Simulation summary

## tetragonal ordered MgAgAs0.5P0.5 [P4mm], 3:3 superlattice
r2SCAN+D3(BJ) results
E_form: -0.4 eV per atom

## CuAl2-type dimolybdenum boride
TM results
remark: doubtful: it includes the strain energy of another functional's geometry
E_form: -0.4 eV per atom
lab value: formation enthalpy = -106.8 kJ/mol (tetragonal)

## orthorhombic Ti2FeCoNi2GaAl [Pmm2], 1:1 superlattice
MS0 results
remark: doubtful: it includes the strain energy of another functional's geometry
E_form: -0.7 eV per atom

## lautite (CuAsS)
DFT-LDA results
remark: doubtful: it includes the strain energy of another functional's geometry
E_form: -0.2 eV per atom
lab value: formation enthalpy = -64.3 kJ/mol (at 298 K, by electromotive force measurements)

## orthorhombic Co-Pt compound Co3Pt [Pmmn]
r2SCAN meta-GGA results
remark: doubtful: it includes the strain energy of another functional's geometry
E_form: -0.1 eV per atom

## AgCuCdSnSe4 [I-4]
MACE-MPA-0 (machine-learned potential) results
E_form: -0.4 eV per atom

## orthorhombic Ta-V-Cu compound Ta5V5Cu2 [Pmma], 2:2 superlattice
DFT (PBEsol) results
E_form: 0.1 eV per atom

## cubic Hf-Au-In compound HfAuIn [F-43m]
RPA@r2SCAN results
E_form: -0.4 eV per atom

## Sc3Sb2Te [P-3m1]
DFT-LDA results
remark: doubtful: it includes the strain energy of another functional's geometry
E_form: -1.1 eV per atom

## rhombohedral Ti-Ag-Pt compound Ti3Ag3Pt2 [R-3m], 2:2 superlattice
mBEEF results
remark: doubtful: it includes the strain energy of another functional's geometry
E_form: -0.3 eV per atom

## tetragonal Ti-Cr-Mn compound TiCrMn [I4mm]
DFT (PBEsol) results
E_form: -0.2 eV per atom

## orthorhombic ordered Ba0.5Sr0.5CuSi2 [Amm2], 1:1 superlattice
r2SCAN+D4 results
E_form: -0.3 eV per atom

## tetragonal ordered In0.5Ga1.5NAs [P-4m2]
HSE06 hybrid DFT results
remark: doubtful: it includes the strain energy of another functional's geometry
E_form: -0.1 eV per atom

## Fe3Ni3C2 [P312], 2 + 2 superlattice
SevenNet-l3i5 (machine-learned potential) results
E_form: 0.0 eV per atom

## tetragonal ordered FeCo2Al0.5Ga0.5 [P4/mmm], 1:1 superlattice
HSE06 hybrid DFT results
remark: doubtful: it includes the strain energy of another functional's geometry
E_form: -0.4 eV per atom

## tetragonal ZnSiAsP [P-4], 2:2 superlattice
r2SCAN meta-GGA results
E_form: -0.3 eV per atom

## tetragonal Nb-Mo-Co compound Nb4MoCo3 [P4/mmm]
r2SCAN meta-GGA results
remark: doubtful: it includes the strain energy of another functional's geometry
E_form: 0.1 eV per atom

## trigonal TiNbCoNiCu2 [P-3m1], 2:2 superlattice
BEEF-vdW results
E_form: -0.1 eV per atom

## monoclinic ordered Na0.5Li0.5TiS2 [P2/m], 1:1 superlattice
RPA@r2SCAN results
E_form: -1.6 eV per atom

## Pb5SnSe6 [P4/mmm]
DFT (PBEsol) results
E_form: -0.5 eV per atom

## orthorhombic PtGeO [Pca21]
HSE06 hybrid DFT results
E_form: -0.9 eV per atom

## tetragonal ordered Ta0.5Nb0.5Mo4 [P4/n], 2:2 superlattice
r2SCAN meta-GGA results
E_form: -0.1 eV per atom

## Cu2AlGaO4 [P-6m2], 2 + 2 superlattice
HSE06 hybrid DFT results
E_form: -1.8 eV per atom

## orthorhombic LaAsTe [Pnma]
HSE06 hybrid DFT results
remark: doubtful: it includes the strain energy of another functional's geometry
E_form: -1.5 eV per atom